| crystal | space group | case | functional | remark | result | measured |
|---|---|---|---|---|---|---|
| VTa₄HfC₆ (vanadium tantalum hafnium carbide) | P3̄m1 | - | DFT (PBEsol) | - | calculated band gap 0.00 eV | - |
| beta-C₂H₂O₄ | - | - | HSE06+D3(BJ) | - | lowest zone-center optical phonon frequency (negative if imaginary) 59.59 cm⁻¹ | - |
| HfGeP | P4/nmm | - | HSE06 hybrid DFT | - | calculated band gap 0.00 eV | - |
| Sc2GaP | Cmcm | - | r2SCAN meta-GGA | - | formation energy from the elements -1.20 eV atom⁻¹ | - |
| EuMn₂P₂ (europium manganese phosphide) | P3̄m1 | at the lattice parameters of EuMn₂As₂ | HSE12s | doubtful | calculated band gap 0.48 eV | unstrained EuMn2P2 (trigonal CaAl2Si2-type, P-3m1): band gap = 0.68 eV (single crystal, 300 K, FTIR transmission) |
| Cu₂SiS₃ | Imm2 | - | r2SCAN meta-GGA | - | CBM effective mass 0.40 m_e | - |
| ordered Cs₀.₅Rb₀.₅InI₃ | Cm | at the lattice parameters of CsRbIn₂Br₆ | DFT (PBEsol) | - | average nearest-neighbor distance ⟨d_NN⟩ 2.922 Å; mean first-shell distance ⟨R⟩ for the I site 2.770 Å | - |
| Ga2TeSe | P-6m2 | +2.4% uniaxial strain along [11-20] | rVV10 | - | lowest zone-center optical phonon frequency (negative if imaginary) 18.68 cm⁻¹ | - |
| YAlF₆ (yttrium aluminum fluoride) | Fm3̄m | +3% (001) biaxial strain, out-of-plane dimension fixed | DFT-LDA | - | energy relative to the unstrained structure 22.67 meV/atom; mean in-plane stress (negative in compression) 7.406 GPa | - |
| MgRuO4F | C2/m | - | AM05 | - | total magnetic moment per atom 0.14 Bohr magnetons per atom | - |
| PbLaAuSeTe₂ | Cmcm | at the lattice parameters of PbLaAgSeTe₂ | HSE06 hybrid DFT | - | average nearest-neighbor distance ⟨d_NN⟩ 2.878 Å; average nearest-neighbor distance at the 4-coordinate Au site 2.748 Å | - |
| CsSr₂O₆I | R3̄ | - | r²SCAN+D4 | - | static dielectric constant ε_0 8.9 | - |